trigonal Si₃Ge₂Sn (space group P3m1, trigonal) by GFN1-xTB (tight binding) → Hill-averaged shear modulus G_H 26.70 GPa, Hill-averaged Young's modulus 70.77 GPa, C11 102.1 GPa, C12 53.97 GPa, C13 41.38 GPa, C33 130.9 GPa
tetragonal Cu₃Mg₂CdSb₄ (space group P4̄2m, tetragonal) by LDA → calculated bandgap energy 0.00 eV
rhombohedral AlSbFe₂O₆ (space group R3, rhombohedral) by PET-OMat-S (machine-learned potential) → min. optical phonon freq. at Γ (imag. as negative) 143.6 1/cm
half-Heusler ErNiSb, (001) in-plane biaxial strain of -2.25% by LDA (remark: doubtful) → DOS within ~0.2 eV of E_F 3.903 states/eV per atom
monoclinic Ni₃GeO₄ (space group Cm, monoclinic), -1% uniaxial strain parallel to [001] by rev-vdW-DF2 → lattice parameter a 4.254 Å, b-axis lattice constant 4.163 Å, c-axis length 9.071 Å, density 6.623 g/cm³, average nearest-neighbour interatomic distance 1.987 Å, distance from oxygen to the closest atom in its first coordination shell 1.949 Å
orthorhombic CuCoNi₂Al₄ (space group Pmmm, orthorhombic), +1% uniaxial strain parallel to [010] by PBEsol → atomic volume 11.9 Å3/atom
hexagonal KAs₄O₆I (space group P6/mmm, hexagonal), (0001) in-plane biaxial strain of +1% by PBE → lattice parameter a 5.420 Å, c-axis length 9.536 Å, density 3.845 g/cm³, average nearest-neighbour interatomic distance 2.121 Å, distance from arsenic to the closest atom in its first coordination shell 1.850 Å, longest As–neighbour distance in the first coordination sphere 1.850 Å; vs experiment: unstrained KAs4O6I (P6/mmm): a = 5.27, c = 9.157 Å (diffraction)
triclinic ordered Hf₀.₇₅Zr₀.₂₅O₂ (space group P1̄, triclinic) by r2SCAN → electron effective mass m* 1.11 m_e
trigonal GeBi₄Te₇ (space group P3̄m1, trigonal) by AM05 → orientationally averaged effective hole mass (harmonic average) 0.086 m_e
tungsten disulfide (WS₂), two-dimensional crystal by rSCAN → ionization potential (IP) 5.96 eV
tetragonal AgScF₄ (space group P4/mmm, tetragonal) by PBEsol → calculated bandgap energy 2.29 eV
monoclinic HfTa₂V₄N₇ (space group C2/m, monoclinic) by SevenNet-0 (machine-learned potential) → bulk modulus B 273 GPa
Ba2BiTaO6 (space group Pmm2) by mBJ → calculated bandgap energy 2.74 eV; vs experiment: Ba2BiTaO6 (R-3): band gap 3.2 eV (film, 40 nm, optical absorption)
tetragonal GdRh₄B₄ (space group P4₂/nmc, tetragonal) by PBE+U → E_f -0.57 eV atom⁻¹
monoclinic Au₅Cu₃Sn₈ (space group P2/m, monoclinic) by PET-MAD-S 1.6 (machine-learned potential) (remark: without LO-TO splitting) → highest optical phonon frequency at Γ 223 1/cm
cubic tin (Sn) (space group Pm3̄m, cubic) by PBEsol → bulk modulus B 54 GPa; vs experiment: Sn (I41/amd): bulk modulus 52 GPa (polycrystal, annealed, commercial purity)
monoclinic Ni₄B₃, (100) in-plane biaxial strain of +1.5% by PBEsol → DOS within ~0.4 eV of E_F 0.445 states/eV per atom
trigonal ordered Ga₀.₅Al₀.₅N (space group P3m1, trigonal), +2% uniaxial strain parallel to [0001] by PBE+D3(BJ) → calculated bandgap energy 2.68 eV
hexagonal Li₂MnV₃O₈ (space group P6₃mc, hexagonal) by PBE → lattice parameter a 5.758 Å, c-axis length 9.765 Å, density 4.141 g/cm³, average nearest-neighbour interatomic distance 1.921 Å, distance from oxygen to the closest atom in its first coordination shell 1.805 Å, longest O–neighbour distance in the first coordination sphere 2.184 Å
cuprite-type silver oxide, (001) in-plane biaxial strain of -1.5% by BLYP → min. optical phonon freq. at Γ (imag. as negative) 24.27 1/cm
orthorhombic ordered Sn₀.₅Ge₀.₂₅Si₀.₂₅O₂ (space group Pmmm, orthorhombic) by BLYP → atomic volume 11.5 Å3/atom
Ta2NbSi6 (space group C222), +0.8% biaxial strain in the (100) plane by PBE → longest Si–neighbour distance in the first coordination sphere 2.878 Å, ε_⊥ (normal to the (100) plane) -0.325 %
tetragonal ordered Cd₀.₅Hg₀.₅S (space group P4̄m2, tetragonal) by r2SCAN → bulk modulus B 60 GPa
Ta8N5 (space group Cmmm) by PBE → E_f -0.86 eV atom⁻¹